{"formula": "α-Fe2O3", "sg": "R-3c", "xc": "DFT (r2SCAN)", "K_0 [GPa]": 211, "measured": "bulk modulus 231 GPa (powder, X-ray diffraction under hydrostatic compression below 30 kbar)"}
{"formula": "cubic Ba₂FeNbO₆", "sg": "Fm3̄m", "case": "(110)-oriented surface", "xc": "DFT (r2SCAN)", "remark": "may be polar", "E_surf [J m-2]": 2.55}
{"formula": "brannerite-type CdV₂O₆", "xc": "r2SCAN+rVV10", "depth of the in-gap state of the self-trapped hole [eV]": 0.64, "self-trapped hole (STH) binding energy [eV]": 0.079}
{"formula": "rhombohedral Sm₂InTe", "sg": "R3̄m", "xc": "r2SCAN+rVV10", "K_0 [GPa]": 59}
{"formula": "orthorhombic ordered CdSe₀.₅S₀.₅", "sg": "Pna2₁", "case": "carriers: holes", "xc": "hybrid DFT (HSE06)", "smallest eigenvalue of the HSE06 hole effective mass tensor [m₀]": 0.91, "maximum effective mass of holes over all directions with the HSE06 hybrid functional [m₀]": 1.20, "assured DOS mass m_d* for holes from HSE06 [m₀]": 1.03, "valence-band N_v*K* at the HSE06 level": 1.0, "assured hole complexity factor calculated with the HSE06 hybrid functional": 1.0, "smallest HSE06 direct gap between the top two valence bands near the band edge [eV]": 0.03}
{"formula": "monoclinic InGa₂AlO₆", "sg": "C2/c", "case": "interstitial C (Cᵢ)", "xc": "r2SCAN, against HSE06's band edges", "defect donor level below the conduction band edge [eV]": 0.82, "acceptor charge transition level referenced to the VBM [eV]": 3.40, "ionisation energy of the defect's deepest level with respect to the closer band edge [eV]": 1.87}
{"formula": "tetragonal Zr₂Ir", "sg": "I4/mcm", "xc": "r2SCAN+rVV10", "heat of formation [eV/atom]": -0.71}
{"formula": "tetragonal ordered Mg₀.₅Hg₀.₅Te", "sg": "I4̄2d", "xc": "DFT (r2SCAN)", "shallow-donor binding energy in the hydrogenic effective-mass approximation [meV]": 10.5, "donor Bohr radius [Å]": 51.8, "ε_static (point-charge screening)": 13.2}
{"formula": "La2PtO4", "sg": "I4/mmm", "case": "no spin", "xc": "DFT (r2SCAN)", "ρ_calc [g/cm³]": 8.50, "atomization energy per atom [eV/atom]": 6.33, "total density of states (TDOS) at E_F [per eV per atom]": 0.213}
{"formula": "tetragonal Fe₁₄InSn", "sg": "P4/mmm", "xc": "DFT (r2SCAN)", "volume [Å^3/atom]": 13.0}
{"formula": "trigonal Sc₂TiN₃", "sg": "P3̄m1", "case": "(011̄2)-oriented surface", "xc": "r2SCAN+rVV10", "vacuum work function [eV]": 2.52}
{"formula": "tetragonal ordered Hg₀.₅Cd₀.₅Te", "sg": "P4̄m2", "case": "Hg self-interstitial (Hgᵢ)", "xc": "the study of a defect in DD-RSH-CAM (with r2SCAN+rVV10's lattice and size correction)", "donor ionisation energy E_C − E_D calculated with DD-RSH-CAM [eV]": 0.07, "DD-RSH-CAM energy separation between the deepest defect level and the nearer of the VBM and CBM [eV]": 0.07}
{"formula": "monoclinic MnW₇Si₁₆O₄₈", "sg": "C2", "xc": "r2SCAN+U", "total magnetic moment per atom [μ_B/atom]": 0.24}
{"formula": "orthorhombic Y₃Te₂", "sg": "Pnma", "xc": "DFT (r2SCAN)", "volume [Å^3/atom]": 28.7}
{"formula": "tetragonal MgHgZn₂S₄", "sg": "I4̄", "xc": "DFT (r2SCAN)", "ρ_calc [g/cm³]": 4.62, "E_compound − E_competing phases [meV atom⁻¹]": 23, "atomization energy per atom [eV/atom]": 3.05}
{"formula": "monoclinic BaSb₂", "sg": "P2₁/m", "xc": "r2SCAN+rVV10", "ρ_calc [g/cm³]": 5.96, "E_compound − E_competing phases [meV atom⁻¹]": -8, "atomization energy per atom [eV/atom]": 3.49, "total density of states (TDOS) at E_F [per eV per atom]": 0.08}
{"formula": "alpha-SnWO₄", "case": "start: r²SCAN", "xc": "GW (G₀W₀@r2SCAN)", "calculated band-gap energy [eV]": 2.94, "measured": "band gap 1.7 eV (α (orthorhombic), indirect, approximate)"}
{"formula": "monoclinic ordered Ga₀.₇₅Al₀.₂₅N", "sg": "Pm", "xc": "the study of doping limits (r2SCAN, against HSE06's band edges)", "n-type Fermi-level limit below E_C [eV]": -0.85, "p-type dopability limit above the valence band edge [eV]": 0.29, "lower of the two doping limits, each measured into the gap from its band edge [eV]": -0.85}
{"formula": "orthorhombic Ti₃RuO₈", "sg": "Immm", "xc": "r2SCAN+rVV10", "total magnetic moment per atom [μ_B/atom]": 0.00}
{"formula": "tetragonal BaHfN₂", "sg": "P4/nmm", "xc": "DFT (PBEsol)", "ρ_calc [g/cm³]": 8.15, "E_compound − E_competing phases [meV atom⁻¹]": -98}
{"formula": "monoclinic Ba₂GeSe₄", "sg": "P2₁/m", "xc": "r2SCAN+rVV10", "K_0 [GPa]": 31}
{"formula": "rhombohedral CuGeSbSe", "sg": "R3m", "xc": "DFT (r2SCAN)", "K_0 [GPa]": 60}
{"formula": "In2S5", "sg": "P21/c", "case": "(001) surface", "xc": "DFT (r2SCAN)", "E_surf [J m-2]": 0.04}
{"formula": "triclinic VSe₅", "sg": "P1̄", "xc": "r2SCAN+rVV10", "remark": "the magnetic order is undecided", "total magnetic moment per atom [μ_B/atom]": 0.00}
{"formula": "Tb3Se2", "sg": "R-3m", "xc": "r2SCAN+rVV10", "volume [Å^3/atom]": 26.4}
{"formula": "calcite LuBO3", "sg": "R-3c", "xc": "HSE06 with spin-orbit coupling where it matters, over all directions", "m_e* [m₀]": 0.48}
{"formula": "Ti4CN3", "sg": "R-3m", "case": "(01-18) surface", "xc": "r2SCAN+rVV10", "vacuum work function [eV]": 3.10}
{"formula": "orthorhombic Pd₇Se₄", "sg": "P2₁2₁2", "case": "(001)-oriented surface", "xc": "DFT (r2SCAN)", "hydrogen adsorption energy calculated with the r²SCAN functional [eV]": -0.26, "sulfur adsorption energy calculated with the r²SCAN functional [eV]": -0.61, "r²SCAN adsorption energy difference ΔE_H* − ΔE_S* [eV]": 0.35}
{"formula": "triclinic Na₂LiNi₃O₆", "sg": "P1̄", "xc": "r2SCAN+U+rVV10", "K_0 [GPa]": 134}
{"formula": "triclinic La₄MgTi₃O₁₂", "sg": "P1̄", "xc": "hybrid DFT (HSE06)", "calculated band-gap energy [eV]": 1.76}
{"formula": "monoclinic NaGeNbO₅", "sg": "P2₁/c", "xc": "hybrid DFT (HSE06)", "calculated band-gap energy [eV]": 4.87}
{"formula": "orthorhombic Sc₅In₂O₂", "sg": "Imma", "xc": "DFT (r2SCAN)", "remark": "the magnetic order is undecided", "maximum on-site magnetic moment [μB]": 0.08, "saturation magnetic polarisation J_s [T]": 0.04, "magnitude of the spin polarization at the Fermi level [%]": 31, "min(E_non-FM) − E_FM [meV per magnetic atom]": 1}